r2SCAN+rVV10 run on ZnSiBi2 (space group No. 115) finished: B_0 = 49 GPa
r2SCAN+U run on double perovskite Ca2MnReO6 finished: B_0 = 141 GPa
r2SCAN meta-GGA run on Tb4C2N (space group No. 166) finished: B_0 = 69 GPa
r2SCAN meta-GGA run on LiYSiO4 (space group No. 14) finished: B_0 = 120 GPa
r2SCAN meta-GGA run on MgFe2PdO6 (space group No. 146) finished: B_0 = 195 GPa
r2SCAN meta-GGA run on Zn2Al2S5 (space group No. 4) finished: B_0 = 47 GPa
DFT (PBEsol) run on Zr4Zn2O (space group No. 12) finished: B_0 = 133 GPa
r2SCAN meta-GGA run on Th2O(PO4)2 (space group No. 64) finished: B_0 = 132 GPa
r2SCAN+rVV10 run on Nb4As3 (space group No. 63) finished: B_0 = 177 GPa
r2SCAN meta-GGA run on Gd2Sn2O7 (space group No. 227) finished: B_0 = 185 GPa; vs measured: bulk modulus = 193 GPa (polycrystal, ultrasonic resonance)
r2SCAN meta-GGA run on Mg3TeSe2 (space group C2/c) finished: B_0 = 59 GPa
r2SCAN+rVV10 run on Hg2Zn2TeSe3 (space group No. 5) finished: B_0 = 56 GPa